Computed values

Crystal & Symmetry & Theory & Largest spin moment on one atom [μB] & observed \\
\hline
CeAuSb₂ & P4/nmm & GGA-PBEsol & 0.465 & ordered moment = 1.8 μB (single crystal, for Ce, 2 K, neutron diffraction) \\